Calculated properties

Pb3Hg3Zn2Se8 (space group Cmm2) by DFT-PBE => volume 32.2 Å³ per atom
B2 YRh (space group Pm-3m) by DFT (r2SCAN) => volume 20.0 Å³ per atom [lab value: volume = 19.77 Å³/atom (diffraction)]
BiSbO4 (space group I41/a), at 2.5 GPa by PET-OMat-S (machine-learned potential) => volume 13.7 Å³ per atom [lab value: BiSbO4 (C2/c) at ambient pressure: volume = 12.86 Å³/atom (293 K, diffraction)]
Ca4VMn2O10 (space group I4/mmm) by PBE+U => volume 11.6 Å³ per atom
SnSi9 (space group R3m) by PET-OMat-S (machine-learned potential) => volume 21.7 Å³ per atom
Ge9Si7 (space group P3m1), +1% biaxial strain in the (10-10) plane by DFT-PBE => volume 22.5 Å³ per atom
MoSiC2 (space group P3m1), -1.5% uniaxial strain along [0001] by DFT-PBEsol => volume 11.4 Å³ per atom
KI (space group Fm-3m), at 3 GPa by DFT (r2SCAN) => volume 38.0 Å³ per atom [lab value: KI (Fm-3m) at ambient pressure: volume = 43.78 Å³/atom (diffraction)]
RuNiAl4 (space group R-3m) by MACE-MPA-0 (machine-learned potential) => volume 16.2 Å³ per atom
Pb2CaI6 (space group P3m1), +1.5% biaxial strain in the (0001) plane by DFT (LDA) => volume 39.3 Å³ per atom
ZrHf3O8 (space group C222), +2% biaxial strain in the (010) plane by PET-OMat-S+D3(BJ) (machine-learned potential) => volume 14.3 Å³ per atom
Ni3Sn4 (space group C2/m), +0.8% biaxial strain in the (010) plane by PET-OMAD-S (machine-learned potential) => volume 17.6 Å³ per atom [lab value: unstrained Ni3Sn4 (C2/m): volume = 17.86 Å³/atom (diffraction)]